Computed values

LDA gives L11 NiCu (space group R-3m) a formation energy of 0.01 eV per atom.
GGA-PBEsol predicts that ordered CoGe₀.₂₅Si₀.₇₅ (space group R3) (under uniaxial strain of +1.5% in the [0001] direction) has a mean transverse strain of -0.419 %.
rev-vdW-DF2 predicts that WTaSe₂Te₂ (space group P3m1) has a lattice constant a of 3.488 Å, a lattice constant c of 13.54 Å, a density of 9.057 g/cm³, a mean distance to the nearest neighbour of 2.644 Å, a shortest distance from W to its first shell of neighbours of 2.574 Å and a longest distance from W to its first shell of neighbours of 2.739 Å.
LDA predicts that Al4PN3 (space group P-43m) has a volume of 12.3 Å³ per atom.
LDA gives ordered In₀.₅Ga₀.₅Bi (space group P4/mmm) (+3% isotropic strain within the (001) plane) a density of states within about 0.2 eV of the Fermi level of 0.510 states/eV per atom, a mean Fermi velocity of 9.649 10⁵ m/s, an energy relative to the unstrained cell of 9.313 meV/atom and a mean in-plane stress, positive in tension of 1.793 GPa.
MACE-MPA-0+D3(BJ) (machine-learned potential) gives AuAgO8I2 (space group R3m) a lowest optical phonon at the zone centre (negative if imaginary) of -119.9 cm⁻¹.
GFN1-xTB (tight binding) predicts that ordered Sn₀.₃Ge₀.₆Si₀.₁ (space group R3m) ((0001)-plane biaxial strain: +1%, cell clamped out of plane) has an energy relative to the unstrained cell of 2.404 meV/atom and a mean in-plane stress, positive in tension of 1.416 GPa.
Experimentally, Ni3Fe (Pm-3m) has a C11 of 246 GPa (298 K) and a C12 of 153.8 GPa (rectangular parallelepiped resonance). GGA-PBE predicts that L12 Ni₃Fe (space group Pm3̄m) has a density of states within about 0.2 eV of the Fermi level of 0.772 states/eV per atom, a spin polarisation near the Fermi level of -60.19 %, a shear modulus (Hill average) of 94.95 GPa, a Young's modulus (Hill average) of 244.9 GPa, an elastic constant C11 of 275.1 GPa and an elastic constant C12 of 153.4 GPa.
Experiment gives CaF2 (Fm-3m) an optical gap of 11.2 eV (VUV reflectance). HSE06@PBE gives CaF2 (space group Fm-3m) a computed band gap of 9.51 eV.
rev-vdW-DF2 gives 2H-MoTe2 (space group P63/mmc) (-1% biaxial strain in the (0001) plane) a strain normal to the (0001) plane of 0.527 %.
GGA-PBE predicts that WGeSn (space group C2/m) (remark: doubtful: it includes the strain energy of another functional's geometry) has a formation energy of 0.29 eV per atom.
r²SCAN predicts that Ca2TiTaO6 (space group I4/m) (remark: doubtful: it includes the strain energy of another functional's geometry) has a formation energy of -3.33 eV per atom.
PET-OMat-S (machine-learned potential) gives Cu₂MgGeTe₄ (space group I4̄) a lowest optical phonon at the zone centre (negative if imaginary) of 50.88 cm⁻¹.
LDA gives TaNbC2 (space group P-6m2) (+1.6% biaxial strain in the (0001) plane, other dimensions held) (remark: without LO-TO splitting) a highest zone-center phonon of 699 cm⁻¹.
r²SCAN predicts that MoZrK₂O₆ (space group P4/mmm) (at 6 gigapascals) has a density of states within about 0.2 eV of the Fermi level of 0.107 states/eV per atom.
GGA-PBE predicts that PbGeO₄ (space group Cmmm) (remark: doubtful) has a shear modulus (Hill average) of 50.61 GPa, a Young's modulus (Hill average) of 136.8 GPa, a Poisson's ratio (Hill average) of 0.352, a longitudinal speed of sound in a polycrystal of 5.310 km/s, a transverse speed of sound in a polycrystal of 2.540 km/s and an elastic Debye temperature of 370.1 K.
r²SCAN gives ordered Ba₁.₅Sr₀.₅TiO₄ (space group Amm2) (in the unit cell of Ba₃SrZr₂O₈) a computed smallest direct gap of 2.175 eV.
GGA-PBEsol gives osmium diantimonide (space group Pnnm) ([100] axis strained by +2%, remaining dimensions unchanged) (remark: without LO-TO splitting) a highest zone-center phonon of 227 cm⁻¹.
HSE06@PBE gives Ge2Sb2S5 (space group Cm) a computed band gap of 0.49 eV.
optB88-vdW gives InAu₃Pd (space group P3m1) a computed band gap of 0.00 eV.
GGA-PBEsol predicts that ordered Mg₂Sn₀.₅Si₀.₅O₄ (space group F4̄3m) (-1.6% isotropic strain within the (001) plane) has a density of 4.307 g/cm³, a mean distance to the nearest neighbour of 1.864 Å, a shortest distance from Si to its first shell of neighbours of 1.693 Å, a longest distance from Si to its first shell of neighbours of 1.693 Å and a strain normal to the (001) plane of 1.581 %.
When SnO2 (P42/mnm) is measured, the shear modulus is 101.8 GPa (single crystal, average of measured elastic constants) and the Young's modulus is 262 GPa (single crystal, Voigt-Reuss-Hill average of ultrasonic elastic constants). r²SCAN gives cubic stannic oxide (space group Pa3̄) a shear modulus (Hill average) of 115.7 GPa, a Young's modulus (Hill average) of 298.8 GPa, an elastic constant C11 of 384.5 GPa, an elastic constant C12 of 165.8 GPa and an elastic constant C44 of 120.2 GPa.
GGA-PBE gives Zr₃HfCN₃ (space group R3m) (-1.2% isotropic strain within the (0001) plane) a volume of 12.1 Å³ per atom.
GGA-PBE gives Ga₇P₆As (space group Imm2) (under uniaxial strain of +1% in the [100] direction) a volume of 21.3 Å³ per atom.
WC predicts that SnCSi₂O₈ (space group Imm2) has an electron effective mass of 0.34 electron masses.
PBE+U gives VBiMnO₅ (space group P1̄) a formation energy of -2.15 eV per atom.
Measurements on unstrained PtSe2 (P-3m1) find a volume of 20.18 Å³/atom (diffraction). LDA gives 1T-platinum(IV) selenide (+3% isotropic strain within the (0001) plane) a volume of 19.6 Å³ per atom.
GGA-PBE predicts that ordered Sc₀.₂₅In₀.₅Ga₀.₂₅N (space group Cmmm) has a volume of 12.0 Å³ per atom.
PBE+D4 predicts that BiAgO₂ (space group P4mm) has a volume of 15.2 Å³ per atom.
rev-vdW-DF2 predicts that SnPt2Se6 (space group P-3m1) (+1% biaxial strain in the (0001) plane) has a volume of 22.5 Å³ per atom.
GGA-PBEsol gives ordered SrHf₀.₅Zr₀.₅O₃ (space group P4/mmm) a volume of 14.0 Å³ per atom.
PET-OMat-S (machine-learned potential) predicts that Zr₅HfN₆ (space group P6̄m2) (+1.2% isotropic strain within the (112̄0) plane) has an energy relative to the unstrained cell of 5.037 meV/atom and a mean in-plane stress, positive in tension of 5.623 GPa.